Simulation summary

TiPt4S3Se7 (Cm, no. 8), selenium-site antimony (site 5 of 7), 14.3% Sb doping by MS-B86bl => mean density of states in a window of roughly ±0.4 eV centred on EF 0.217 states/eV per atom
Fe11Si (Cmmm, no. 65) by rMS-RPBEl => mean density of states in a window of roughly ±0.4 eV centred on EF 0.790 states/eV per atom, spin polarisation near the Fermi level 9.51 %, maximum site-projected spin moment 2.396 Bohr magnetons
PtAuGa2 (Pmc2_1, no. 26) by SevenNet-l3i5 (machine-learned potential) => B0 101 GPa
Nb5Ru3 (Cmmm, no. 65) by PET-OMat-S (machine-learned potential) => B0 214 GPa
Cd5Se3Te2 (Cm) by HISS => calculated maximum bandgap in the neighbourhood of the Fermi energy 1.296 eV, calculated gap between the highest occupied and lowest unoccupied levels 1.296 eV [experiment: CdSe0.6Te0.4 (hexagonal, P63mc): band gap 1.55 eV (film, optical absorption)]
NiCuAl3 (R3m, no. 160) by SevenNet-0 (machine-learned potential) => VRH shear modulus G 28.24 GPa, E_Hill 78.36 GPa, C11 137.5 GPa, C12 91.94 GPa, C13 99.67 GPa, C33 210.6 GPa
BaIr2B2 (I4/mmm), neutral Ba vacancy, 25-atom cell by PBEsol => mean density of states in a window of roughly ±0.4 eV centred on EF 0.303 states/eV per atom
WV2O6 (P42/mnm), (100) surface, 9.3 Å film by MACE-MPA-0 (machine-learned potential) => surface energy σ 1.08 J/m^2
YPt2Pd3 (R-3m), (0001) surface, 14.0 Å film by r²SCAN => mean density of states in a window of roughly ±0.2 eV centred on EF 0.713 states/eV per atom
Ba2Bi2Se5 (P-3m1), neutral Ba vacancy, 36-atom cell by LDA => calculated maximum bandgap in the neighbourhood of the Fermi energy 0.484 eV, calculated gap between the highest occupied and lowest unoccupied levels 0.000 eV
Mn2FeGe (F-43m, no. 216) by WC (remark: doubtful) => net magnetization 0.52 μB/atom
LiSr3IrO6 (R-3c, no. 167), iridium-site palladium, 1 in every 4 substituted by MS-B86bl => mean density of states in a window of roughly ±0.4 eV centred on EF 0.253 states/eV per atom, spin polarisation near the Fermi level -79.00 %, net spin magnetization integrated over the cell 7 Bohr magnetons, maximum site-projected spin moment 1.300 Bohr magnetons
Mg6Ga2N(111) slab (Fm-3m, no. 225), 5.0 Å thick film by MS-PBEl (remark: doubtful) => work function φ 3.87 eV
Ta2W2Se7Te (Pm) by r2SCAN+D3(BJ) => unit cell dimension a 5.902 Å, lattice parameter b 3.405 Å, unit cell dimension c 13.08 Å, β (conventional cell) 90.10 °
Sb2Se2Te (R-3m, no. 166), antimony-site niobium, 1 in every 14 substituted by rVV10 => energy of substitution -0.26 eV
AgIBr2(100) slab (C2/m, no. 12), 11.0 Å thick film by r²SCAN => calculated band gap Eg 0.82 eV